Within PBEsol, a (110)-oriented PtTa surface (P4/mmm) (slab thickness = 9.9 Å) is found to have a mean density of states in a window of roughly ±0.2 eV centred on E<sub>F</sub> of 0.785 states/eV per atom. FeGaMn<sub>2</sub> (Fm-3m) was studied in r²SCAN, where its mean density of states in a window of roughly ±0.2 eV centred on E<sub>F</sub> equals 0.577 states/eV per atom, its average v<sub>F</sub> equals 2.843 10⁵ m/s, its spin polarization near the Fermi level equals 20.25 % and its highest spin moment of any atom equals 2.927 μB. a (10-10)-oriented Al<sub>3</sub>PdTa<sub>2</sub> surface (P6<sub>3</sub>/mmc) (slab thickness = 8.9 Å) was studied in PBEsol, where its mean density of states in a window of roughly ±0.2 eV centred on E<sub>F</sub> equals 0.714 states/eV per atom. An atomically thin sheet of trigonal Pd2Te2SeS (P3m1) (3-layer slab) was studied in HISS, where its mean density of states in a window of roughly ±0.2 eV centred on E<sub>F</sub> equals 0.282 states/eV per atom. a (10-10)-oriented AsRhTi surface (P-62m) (slab thickness = 22.3 Å) was studied in HSE06, where its mean density of states in a window of roughly ±0.2 eV centred on E<sub>F</sub> equals 0.351 states/eV per atom. a (100)-oriented Rh<sub>3</sub>Sn<sub>4</sub> surface (C2/m) (slab thickness = 6.3 Å) was studied in PBEsol, where its mean density of states in a window of roughly ±0.2 eV centred on E<sub>F</sub> equals 0.598 states/eV per atom. Within r2SCAN+rVV10, a (11-20)-oriented Cr<sub>2</sub>NRh surface (R3m) (slab thickness = 4.0 Å) is found to have a mean density of states in a window of roughly ±0.2 eV centred on E<sub>F</sub> of 1.259 states/eV per atom. InPd<sub>2</sub>U<sub>2</sub> (P4/mbm) was studied in r²SCAN, where its mean density of states in a window of roughly ±0.2 eV centred on E<sub>F</sub> equals 1.185 states/eV per atom, its spin polarization near the Fermi level equals 48.20 % and its highest spin moment of any atom equals 2.414 μB. Measurements on it find an ordered moment of 1.6 μB (for U, give or take 0.2, at 10 K, by neutron diffraction). The (11-20) surface of RuCo5Ni (R3m) (5.0 Å film) was studied in r²SCAN, where its mean density of states in a window of roughly ±0.2 eV centred on E<sub>F</sub> equals 0.908 states/eV per atom, its spin polarization near the Fermi level equals -43.10 % and its highest spin moment of any atom equals 2.079 μB. a (001)-oriented LiN<sub>2</sub>U surface (I4<sub>1</sub>/amd) (slab thickness = 5.5 Å) was studied in PBEsol, where its mean density of states in a window of roughly ±0.2 eV centred on E<sub>F</sub> equals 1.283 states/eV per atom, its spin polarization near the Fermi level equals 98.33 % and its highest spin moment of any atom equals 0.814 μB. a (100)-oriented In<sub>4</sub>MgPt surface (I4/mcm) (slab thickness = 6.9 Å) was studied in PBEsol (remark: doubtful), where its mean density of states in a window of roughly ±0.2 eV centred on E<sub>F</sub> equals 0.448 states/eV per atom. Within vdW-DF2, a (110)-oriented AgCrSe<sub>3</sub>Sn surface (Cmcm) (slab thickness = 10.8 Å) is found to have a mean density of states in a window of roughly ±0.2 eV centred on E<sub>F</sub> of 0.203 states/eV per atom, a spin polarization near the Fermi level of 92.59 % and a highest spin moment of any atom of 2.948 μB. Within HSE06, a (110)-oriented Sc<sub>2</sub>ZnZr surface (P4/mmm) (slab thickness = 4.5 Å) is found to have a mean density of states in a window of roughly ±0.2 eV centred on E<sub>F</sub> of 0.721 states/eV per atom. A film with its surfaces parallel to the (10-10) planes of NTi<sub>2</sub>Zn (≈13-Å-thick layer) was studied in PBEsol, where its mean density of states in a window of roughly ±0.2 eV centred on E<sub>F</sub> equals 0.680 states/eV per atom. Within WC, the (001) surface of BaSr2Pd (Cmcm) (10.4 Å film) is found to have a mean density of states in a window of roughly ±0.2 eV centred on E<sub>F</sub> of 0.874 states/eV per atom. Within r²SCAN, the (110) surface of PtZnIn (F-43m) (8.7 Å film) (remark: doubtful: the k-mesh, or the interpolation on it, may be too coarse) is found to have a mean density of states in a window of roughly ±0.2 eV centred on E<sub>F</sub> of 0.418 states/eV per atom. Within HSE06, hcp Al is found to have a mean density of states in a window of roughly ±0.2 eV centred on E<sub>F</sub> of 0.366 states/eV per atom and an average v<sub>F</sub> of 16.55 10⁵ m/s. Within HSEsol, CNb<sub>6</sub>P<sub>2</sub> (C2/m) is found to have a mean density of states in a window of roughly ±0.2 eV centred on E<sub>F</sub> of 0.346 states/eV per atom. a (001)-oriented CoIr surface (I4<sub>1</sub>/amd) (slab thickness = 7.4 Å) was studied in r²SCAN, where its mean density of states in a window of roughly ±0.2 eV centred on E<sub>F</sub> equals 0.986 states/eV per atom, its spin polarization near the Fermi level equals -10.19 % and its highest spin moment of any atom equals 2.024 μB. Within r²SCAN, a (100)-oriented Ag<sub>2</sub>La<sub>2</sub>O<sub>5</sub> surface (C2/m) (slab thickness = 6.1 Å) is found to have a mean density of states in a window of roughly ±0.2 eV centred on E<sub>F</sub> of 0.274 states/eV per atom. Within rVV10, a free-standing 2D crystal of GeNi<sub>5</sub>S<sub>2</sub> (I4/mmm) (1 monolayer) is found to have a mean density of states in a window of roughly ±0.2 eV centred on E<sub>F</sub> of 0.696 states/eV per atom. a (110)-oriented AuMoZr<sub>2</sub> surface (P4/mmm) (slab thickness = 4.8 Å) was studied in SCAN+rVV10 (remark: doubtful), where its mean density of states in a window of roughly ±0.2 eV centred on E<sub>F</sub> equals 0.824 states/eV per atom. Within HSE12, AsHf<sub>2</sub> (P-62m) is found to have a mean density of states in a window of roughly ±0.2 eV centred on E<sub>F</sub> of 0.464 states/eV per atom. Cu<sub>4</sub>HfZn<sub>4</sub> (I4/mmm) was studied in r2SCAN+SOC, where its mean density of states in a window of roughly ±0.2 eV centred on E<sub>F</sub> equals 0.289 states/eV per atom.